DFT results

Task: estimate the vdW-DF-cx result for W4Mo3 (Fmmm) (+1% biaxial strain in the (001) plane).
Answer: density of states within about 0.2 eV of the Fermi energy 0.534 states/eV per atom

Task: estimate the PBE result for Mn3Al (I4/mmm, No. 139) (-1% biaxial strain parallel to (001)).
Answer: density of states within about 0.2 eV of the Fermi energy 0.951 states/eV per atom, Fermi velocity averaged over the Fermi surface 2.618 10⁵ m/s, spin polarization around the Fermi energy -47.69 % and maximum atom-resolved spin moment 2.426 Bohr magnetons

Q: What does LAK give for Au5Sb (R32, No. 155) (-1.6% biaxial strain parallel to (0001))?
A: The density of states within about 0.2 eV of the Fermi energy is 0.329 states/eV per atom.

Q: What does LDA give for C15 MgCu2 (at 10 GPa)?
A: The density of states within about 0.2 eV of the Fermi energy is 0.404 states/eV per atom.

Q: What does MS2 give for LuNi2Si2 (I4/mmm, No. 139)?
A: The density of states within about 0.2 eV of the Fermi energy is 0.602 states/eV per atom.

Q: What does PBEsol give for fluorite-type nickel disilicide (uniaxial [001] strain of +3%)?
A: The density of states within about 0.2 eV of the Fermi energy is 0.297 states/eV per atom, the Fermi velocity averaged over the Fermi surface is 6.624 10⁵ m/s, the strain energy is 2.951 meV/atom and the σ (uniaxial, tension positive) is 2.744 GPa.

Task: estimate the rSCAN result for ordered W0.5Mo0.5N (P6_3/mmc, No. 194) (+1.5% biaxial strain parallel to (0001)).
Answer: density of states within about 0.2 eV of the Fermi energy 0.344 states/eV per atom

Q: What does WC give for Ta4Ru2N3 (C2/m, No. 12)?
A: The density of states within about 0.2 eV of the Fermi energy is 0.604 states/eV per atom.

Q: What does PW91 give for AuYTe2 (R3m, No. 160) (remark: doubtful)?
A: The density of states within about 0.2 eV of the Fermi energy is 0.282 states/eV per atom.

Q: What does PBEsol give for Sn3Sb5 (P4mm, No. 99)?
A: The density of states within about 0.2 eV of the Fermi energy is 0.281 states/eV per atom.

Q: What does PBE give for Hf3TiN2 (Amm2) (+2.4% uniaxial strain along [001])?
A: The density of states within about 0.2 eV of the Fermi energy is 0.443 states/eV per atom, the strain energy is 7.535 meV/atom and the σ (uniaxial, tension positive) is 6.619 GPa.

Q: What does LDA give for Ni3Sn4 (C2/m, No. 12) (uniaxial [001] strain of -1%)?
A: The density of states within about 0.2 eV of the Fermi energy is 0.415 states/eV per atom.

Task: estimate the PBEsol result for RuNiAl2 (P4/mmm, No. 123) ((001) biaxial strain, ε_∥ = +3%, ε_⊥ = 0).
Answer: density of states within about 0.2 eV of the Fermi energy 0.348 states/eV per atom, Fermi velocity averaged over the Fermi surface 5.326 10⁵ m/s, strain energy 28.34 meV/atom and ⟨σ_∥⟩ (tension positive) 11.38 GPa

Task: estimate the PBEsol result for LaCoPS (P4/nmm, No. 129).
Answer: density of states within about 0.2 eV of the Fermi energy 0.661 states/eV per atom, spin polarization around the Fermi energy 13.49 % and maximum atom-resolved spin moment 0.390 Bohr magnetons

Q: What does PBEsol give for NaCaNbBiO6 (F-43m)?
A: The density of states within about 0.2 eV of the Fermi energy is 0.173 states/eV per atom.

Q: What does r2SCAN give for TaZrC2 (R-3m, No. 166)?
A: The density of states within about 0.2 eV of the Fermi energy is 0.269 states/eV per atom and the Fermi velocity averaged over the Fermi surface is 7.691 10⁵ m/s.

Q: What does PBE give for a sheet of CrTaS4 (remark: not the ground state)?
A: The density of states within about 0.2 eV of the Fermi energy is 0.464 states/eV per atom, the spin polarization around the Fermi energy is 40.22 % and the maximum atom-resolved spin moment is 2.312 Bohr magnetons.

Task: estimate the PW91 result for ZrW2 (Fd-3m, No. 227) (-3.6% biaxial strain parallel to (001)).
Answer: density of states within about 0.2 eV of the Fermi energy 0.477 states/eV per atom, strain energy 50.61 meV/atom and ⟨σ_∥⟩ (tension positive) -12.43 GPa

Q: What does PBEsol give for Fe2Ni3 (R-3m, No. 166) (remark: doubtful)?
A: The density of states within about 0.2 eV of the Fermi energy is 1.207 states/eV per atom and the spin polarization around the Fermi energy is -48.15 %.

As measured, Co0.75Mn0.25 (alloy, Fm-3m) has an ordered moment of 0.6 μB (for Co, average moment).
Task: estimate the r2SCAN result for MnCo3 (P-6m2, No. 187).
Answer: density of states within about 0.2 eV of the Fermi energy 0.712 states/eV per atom, Fermi velocity averaged over the Fermi surface 3.045 10⁵ m/s, spin polarization around the Fermi energy -49.95 % and maximum atom-resolved spin moment 3.127 Bohr magnetons

Q: What does LAK give for PtPdSi2 (Pmc21) (-0.75% uniaxial strain along [010])?
A: The density of states within about 0.2 eV of the Fermi energy is 0.231 states/eV per atom.

Task: estimate the rVV10 result for VReTe4 (P-6m2, No. 187) (at 0.5 GPa).
Answer: density of states within about 0.2 eV of the Fermi energy 0.676 states/eV per atom, spin polarization around the Fermi energy -25.50 % and maximum atom-resolved spin moment 0.782 Bohr magnetons

Q: What does PBEsol give for Ba2BiNbO6 (P4/mmm, No. 123)?
A: The density of states within about 0.2 eV of the Fermi energy is 0.131 states/eV per atom.

Task: estimate the revTPSS result for HfTaNb2N4 (P2/m, No. 10) (at 10 GPa).
Answer: density of states within about 0.2 eV of the Fermi energy 0.379 states/eV per atom